{"formula": "SnNb2O6", "sg": "C2/c", "case": "-1.2% uniaxial strain along [100]", "xc": "r2SCAN meta-GGA", "lattice constant a [Å]": 16.97, "lattice constant b [Å]": 4.912, "lattice constant c [Å]": 5.593, "density [g/cm³]": 5.708, "mean distance to the nearest neighbour [Å]": 1.909, "shortest distance from O to its first shell of neighbours [Å]": 1.836, "measured": "SnNb2O6 (C2/c): a = 17.12 Å (film, 20 nm, X-ray diffraction, on the paper's own axes)"}
{"formula": "FeCo₃", "sg": "No. 59", "case": "at 7.5 GPa", "xc": "DFT (PBEsol)", "lattice constant a [Å]": 3.902, "lattice constant b [Å]": 4.831, "lattice constant c [Å]": 8.418, "density [g/cm³]": 9.739, "mean distance to the nearest neighbour [Å]": 2.395, "shortest distance from Co to its first shell of neighbours [Å]": 2.394}
{"formula": "Hf₆CoGa₂", "sg": "No. 189", "case": "at 16 GPa", "xc": "r2SCAN meta-GGA", "lattice constant a [Å]": 7.467, "lattice constant c [Å]": 3.190, "density [g/cm³]": 13.68, "mean distance to the nearest neighbour [Å]": 2.645, "shortest distance from Co to its first shell of neighbours [Å]": 2.475, "longest distance from Co to its first shell of neighbours [Å]": 2.475}
{"formula": "Fe₂B", "sg": "No. 140", "case": "+2.4% biaxial strain in the (001) plane", "xc": "DFT (PBEsol)", "lattice constant a [Å]": 5.107, "lattice constant c [Å]": 4.100, "density [g/cm³]": 7.608, "mean distance to the nearest neighbour [Å]": 2.127, "shortest distance from B to its first shell of neighbours [Å]": 2.050, "longest distance from B to its first shell of neighbours [Å]": 2.165, "measured": "unstrained Fe2B (CuAl2 type (C16), I4/mcm): a = 5.1, c = 4.24 Å; unstrained Fe2B (I4/mcm): density = 7.43 g/cm³"}